Calculated properties

indium aluminum nitride (InAl2N3) (Cm, monoclinic), +2.4% biaxial strain parallel to (010), zero out-of-plane strain
functional: PBE0@PBE
calculated band gap: 3.04 eV

yttrium scandium aluminum nitride (YSc3Al2N6) (P3m1, trigonal), P3m1 site ordering, fraction of unlike pairs = 17%
functional: r2SCAN
calculated band gap: 0.59 eV

ordered CdS0.5Se0.25Te0.25 (P3m1, trigonal), P3m1 site ordering, fraction of unlike pairs = 40%
functional: HSE06
calculated band gap: 0.82 eV

ordered AlP0.5Sb0.5 (P3m1, trigonal)
functional: r2SCAN
calculated band gap: 0.71 eV

sodium niobium oxide (NaNbO3) (R3m, rhombohedral), +1.5% biaxial strain parallel to (0001), zero out-of-plane strain
functional: HSE06
calculated band gap: 3.93 eV
expt.: unstrained NaNbO3 (perovskite, Pbcm): band gap 3.3 eV

CoMn (P-6m2)
functional: optB86b-vdW
calculated band gap: 0.00 eV

hafnium tin oxide (HfSnO4) (P2/c, monoclinic)
functional: r2SCAN
calculated band gap: 4.05 eV

Ag4SbAs (P4mm), -1.5% uniaxial strain along [100]
functional: r2SCAN
calculated band gap: 0.00 eV

zirconium oxide (ZrO2) (P3121, trigonal)
functional: PBE
calculated band gap: 4.70 eV
expt.: ZrO2 (phase not stated): band gap 5.8 eV (gate oxide)

PbSi5C6 (P31m, trigonal)
functional: HSE06@PBE
calculated band gap: 2.97 eV

cubic perovskite SrTiO3, [001] axis strained uniaxially by +1%
functional: r2SCAN0
calculated band gap: 4.22 eV
expt.: unstrained SrTiO3 (perovskite, Pm-3m): band gap 3.25 eV (ellipsometry)

Al4PAs3 (Amm2), on the lattice of Ga4PAs3
functional: PBEsol0
calculated band gap: 2.74 eV

intermetallic Co4Al3Fe (P4/mmm, tetragonal), (100)-plane biaxial strain: +2%
functional: rev-vdW-DF2
calculated band gap: 0.00 eV

potassium lithium bismuth oxide (KLi6BiO6) (R-3m, rhombohedral), [1-100] axis strained uniaxially by +1.5%
functional: HSE06@PBE
calculated band gap: 2.93 eV

Mg2Cd2HgTe5 (P3m1)
functional: HSE06@PBE
calculated band gap: 0.96 eV

tantalum molybdenum selenide (TaMoSe4), nanosheet
functional: PW91
calculated band gap: 0.00 eV

iron nickel phosphide (FeNiP) (Pm, monoclinic), (010)-plane biaxial strain: -1%
functional: PBE
calculated band gap: 0.00 eV

S (P3121, trigonal)
functional: GW (G₀W₀@PBE)
calculated band gap: 4.32 eV
expt.: S (native sulfur, Fddd): band gap 2.6 eV (approximate)

SiO2 (P6322, hexagonal), +2.4% biaxial strain parallel to (10-10), zero out-of-plane strain
functional: HSE06@PBE
calculated band gap: 7.12 eV
expt.: unstrained SiO2 (phase not stated): band gap 9.0 eV (300 K)

α-PtO2 (P-3m1, trigonal)
functional: rev-vdW-DF2
calculated band gap: 1.23 eV
expt.: PtO2 (P-3m1): band gap 1.3 eV (film, optical)

cubic LaAlO3 (Pm-3m), -1% biaxial strain in the (111) plane
functional: HSE06@PBE
calculated band gap: 5.18 eV
expt.: unstrained LaAlO3 (perovskite): band gap 5.6 eV (d-state bandgap)

baddeleyite-type TiO2 (P21/c), -1.5% biaxial strain in the (010) plane, other dimensions held
functional: HSE03
calculated band gap: 3.33 eV
expt.: unstrained TiO2 (phase not stated): band gap 3.1 eV (298 K)

Sn5Ge4Si (Cm), +3% uniaxial strain along [010], other dimensions held
functional: r2SCAN
calculated band gap: 0.00 eV

ordered GaSb0.75As0.25 (P-43m, cubic), [001] axis strained uniaxially by +1%
functional: PBEsol
calculated band gap: 0.00 eV
expt.: unstrained GaSb0.75As0.25 (alloy, F-43m): band gap 0.68 eV (polycrystal, 300 K, optical)

ordered InP0.4As0.6 (Imm2, orthorhombic)
functional: r2SCAN+D3(BJ)
calculated band gap: 0.41 eV
expt.: InP0.4As0.6 (alloy, F-43m): band gap 0.79 eV (film, 77 K, photoluminescence)

InAlPAs (P3m1)
functional: r2SCAN
calculated band gap: 1.15 eV

strontium bismuth niobium oxide (Sr2BiNbO6) (P4/mmm, tetragonal)
functional: SCAN
calculated band gap: 0.00 eV

lithium hafnium oxide (Li8HfO6) (R-3, rhombohedral), (0001)-plane biaxial strain: -1%
functional: GLLB-SC
calculated band gap: 8.90 eV

titanium zirconium tantalum selenide (TiZr2TaSe8) (C2/m, monoclinic), (100)-plane biaxial strain: -0.75%
functional: GFN1-xTB (tight binding)
remark: doubtful: it relaxed to a cell whose proportions differ from the given one's by over 8%
calculated band gap: 0.00 eV

ordered AgGaS0.5Se1.5 (P3m1, trigonal), fixed In2Ga2SSe3 cell
functional: HSE06
calculated band gap: 0.00 eV

TaV3C4 (Cmmm)
functional: vdW-DF-cx
calculated band gap: 0.00 eV

tantalum oxide (Ta2O5) (Pmmn, orthorhombic)
functional: AM05
calculated band gap: 1.97 eV
expt.: Ta2O5 (phase not stated): band gap 4.0 eV (approximate)